{"compound": "Sc2Ge2Te5", "space_group": "P-3m1, #164", "system": "biaxially strained by -1% in the (0001) plane", "method": "DFT-LDA", "calculated lowest direct band-gap energy E_dir [eV]": 0.847}
{"compound": "Sn3GeSi2N8", "space_group": "Pm, #6", "method": "GLLB-SC", "calculated lowest direct band-gap energy E_dir [eV]": 2.368}
{"compound": "Zn3SSe2", "space_group": "P4/nmm", "method": "rev-vdW-DF2", "calculated lowest direct band-gap energy E_dir [eV]": 1.568}
{"compound": "Ga6AlInP8", "space_group": "Pm, #6", "system": "uniaxial [010] strain of -0.8%", "method": "HSE06@PBE", "calculated lowest direct band-gap energy E_dir [eV]": 2.111}
{"compound": "KAgSeO6", "space_group": "P312, #149", "system": "12 GPa", "method": "HSE06 hybrid DFT", "calculated lowest direct band-gap energy E_dir [eV]": 2.218}
{"compound": "ordered MoS0.5Se1.5", "space_group": "P2/m, #10", "system": "[010], [001] shear strain component = +4.5%", "method": "GLLB-SC", "calculated lowest direct band-gap energy E_dir [eV]": 1.644}
{"compound": "WSeTe", "system": "two-dimensional structure, biaxial strain ε∥ = +1.5%", "method": "DFT (PBEsol)", "calculated lowest direct band-gap energy E_dir [eV]": 1.319}
{"compound": "Al5B2N7", "space_group": "R3m, #160", "method": "HSE06 hybrid DFT", "calculated lowest direct band-gap energy E_dir [eV]": 5.178}
{"compound": "Al5InN6", "space_group": "P4/mmm, #123", "method": "HSE06@PBE", "calculated lowest direct band-gap energy E_dir [eV]": 4.859}
{"compound": "rutile-type ZrO2", "space_group": "P42/mnm", "method": "r²SCAN+rVV10", "calculated lowest direct band-gap energy E_dir [eV]": 4.124, "experimental value": "ZrO2 (monoclinic, P21/c): smallest direct gap 5.3 eV (electron energy loss spectroscopy)"}
{"compound": "ordered GaSe0.5S0.5", "space_group": "P63mc, #186", "method": "GW (G₀W₀@PBE)", "calculated lowest direct band-gap energy E_dir [eV]": 2.115}
{"compound": "Sc2InN3", "space_group": "Immm, #71", "system": "uniaxial [100] strain of -1.2%", "method": "HSE06 hybrid DFT", "calculated lowest direct band-gap energy E_dir [eV]": 2.803}